Simulation summary

In experiments on HfB2 (P6/mmm), a = 3.141 Å (hexagonal). We ran rVV10 on AlB2-type HfB2 (space group P6/mmm) and found that its cell parameter a is 3.148 Å and its c is 3.516 Å.
When Zn2MoO4(SeO3) (space group P21) is calculated with SCAN, the ΔE_f is -1.6 eV atom⁻¹.
Experimentally, ZrAl2 (P63/mmc) has a = 5.282, c = 8.748 Å (Zn2Mg type). We ran BLYP on hexagonal Laves phase zirconium dialuminide and found that its cell parameter a is 5.342 Å and its c is 8.864 Å.
In experiments on Sr2MgSi2O7 (P-421m), a = 8.011, c = 5.164 Å (295 K, powder XRD). When Sr-åkermanite (Sr2MgSi2O7) (space group P-421m) is calculated with rev-vdW-DF2, the cell parameter a is 8.037 Å and the c is 5.175 Å.
As measured, Ba2In2Se5 (Pbca) has a volume of 30.57 Å³/atom (diffraction). When Ba2In2Se5 (space group Pbca) is calculated with LAK, the volume per atom is 33 Å3/atom.
We ran HSE06+D3 on Na3VB6O13 (space group P212121) and found that its ΔE_f is -2.5 eV atom⁻¹.
Experimentally, ReSi (P213) has a volume of 13.61 Å³/atom (diffraction). When B20 rhenium monosilicide is calculated with revTPSS, the volume per atom is 13 Å3/atom.
When CoBr2 (P-3m1) is measured, the bulk modulus is 24.9 GPa. When cobalt(II) bromide (space group P-3m1) is calculated with r²SCAN+rVV10, the bulk modulus B is 26 GPa.